Calculated properties

r2SCANh gives wurtzite CdS in P63mc (remark: the highest polar mode's) a zone-center TO phonon frequency of 234 cm-1. In experiments on CdS (P63mc), the zone-centre TO phonon is 239 cm⁻¹ (wurtzite, E1).
vdW-DF-cx gives rock-salt lithium fluoride a zone-center TO phonon frequency of 313 cm-1. Measurements on it find a zone-centre TO phonon of 303 cm⁻¹.
AM05 gives rhombohedral NaInO2 (sodium indate) in R-3m, rhombohedral a lattice parameter a of 3.246 Å and a c-axis lattice parameter of 16.491 Å. Experiment gives NaInO2 (R-3m) a = 3.235 Å (rhombohedral delafossite, hexagonal setting).
SCAN gives trigonal Ba3Bi2TeO9 in P-3c1, trigonal a calculated energy gap of 2.6 eV.
revPBE gives AlB2-type zirconium diboride an aggregate shear modulus of 225 GPa, a polycrystalline elastic modulus E of 511 GPa, an isotropic Poisson's ratio of 0.134, an elastic tensor component C11 of 549 GPa, an elastic tensor component C12 of 55.3 GPa and an elastic tensor component C13 of 117 GPa. Experiment gives ZrB2 (P6/mmm) a shear modulus of 225 GPa (298 K, common value for TiB2, ZrB2 and HfB2), a Young's modulus of 490 GPa (ceramic, >95% dense), a Poisson's ratio of 0.11 (polycrystal), a C11 of 568 GPa (hexagonal), a C12 of 56.9 GPa (single crystal, 300 K) and a C13 of 120.5 GPa (single crystal, 300 K).
optB86b-vdW predicts that zinc-blende GaP in F-43m has an elastic tensor component C33 of 128 GPa, an elastic tensor component C44 of 65.0 GPa and an elastic tensor component C66 of 65.0 GPa. As measured, it has a C44 of 70.33 GPa (single crystal, 300 K).
r2SCAN-L gives hexagonal tantalum disilicide a magnetic moment per atom of 0.0 μB/atom.
LDA gives C14 ZrAl2 in P63/mmc a cell volume per atom of 17 A^3/atom.
G0W0@HSE06 gives monoclinic Na2In2GeS6 in Cc, monoclinic (on the r2SCAN+rVV10 structure) a calculated smallest valence-to-conduction band separation at the same k-point of 4.22 eV. When it is measured, the band gap is 3.17 eV (powder, 298 K, UV-vis diffuse reflectance).
r2SCAN+rVV10 gives perovskite KMgF3 in Pm-3m a cell volume per atom of 12 A^3/atom. Experimentally, it has a volume of 12.70 Å³/atom (diffraction).
B3LYP gives B19 TiPd in Pmma, orthorhombic a cell volume per atom of 16 A^3/atom. Measurements on TiPd (Pm-3m) find a volume of 16.08 Å³/atom (diffraction).
PBEsol gives CsNbB2O6 in Pmn21 a calculated smallest valence-to-conduction band separation at the same k-point of 3.44 eV.
r2SCAN0 predicts that trigonal antimony triiodide has a lattice parameter a of 7.726 Å and a c-axis lattice parameter of 21.847 Å. When SbI3 (R-3) is measured, a = 7.5, c = 20.93 Å (DO5).
MS2 predicts that tetragonal TbPO4 (terbium phosphate) in I41/amd, tetragonal has a cell volume per atom of 12 A^3/atom. In experiments on it, the volume is 12.19 Å³/atom (diffraction).
revPBE+D3 predicts that cubic UO2 (urania) in Fm-3m, cubic has an aggregate shear modulus of 90.3 GPa, a polycrystalline elastic modulus E of 236 GPa, an isotropic Poisson's ratio of 0.307, an elastic tensor component C11 of 377 GPa, an elastic tensor component C12 of 118 GPa and an elastic tensor component C13 of 118 GPa. Measurements on it find a shear modulus of 87 GPa (ceramic, 298 K), a Young's modulus of 204.7 GPa (ceramic, ultrasonic measurement), a Poisson's ratio of 0.31 (fluorite, polycrystal, 298 K), a C11 of 389 GPa (uraninite, 298 K) and a C12 of 121 GPa (single crystal, 300 K).
optB86b-vdW gives hauerite (manganese disulfide) a spin moment at the Mn site of 1.05 Bohr magnetons. Experiment gives it an ordered moment of 5 μB (pyrite, for Mn).
LAK predicts that orthorhombic Mn3B4 in Immm, orthorhombic has a cell volume per atom of 8 A^3/atom. As measured, it has a volume of 8.24 Å³/atom (diffraction).
r2SCAN+rVV10 gives NdGaO3 in Pnma (remark: without LO-TO splitting) a highest-frequency Γ mode without LO–TO splitting of 707 cm-1.
vdW-DF-cx predicts that hexagonal tetraphosphorus decaoxide has a lattice parameter a of 10.252 Å and a c-axis lattice parameter of 13.675 Å. Experimentally, it has a = 10.31, c = 13.3 Å (metastable rhombohedral, hexagonal axes).
r²SCAN predicts that LiClO4 in Pnma has a cohesive energy E_coh of 3.02 eV atom⁻¹.
PBE0 gives rock-salt lithium iodide a calculated smallest valence-to-conduction band separation at the same k-point of 6.00 eV. As measured, LiI (Fm-3m) has a band gap of 6.1 eV (rock salt, mostly low-temperature values).
r2SCAN0 gives orthorhombic α-copper(I) thiocyanate a cell volume per atom of 17 A^3/atom. In experiments on it, the volume is 16.53 Å³/atom (diffraction).
r2SCAN+D3 predicts that hexagonal Ta4AlC3 in P63/mmc, hexagonal has an elastic tensor component C33 of 457 GPa, an elastic tensor component C44 of 150 GPa and an elastic tensor component C66 of 179 GPa.
LDA gives hcp hafnium a B0 of 120 GPa. Measurements on it find a bulk modulus of 109 GPa (hcp, polycrystal, 298 K).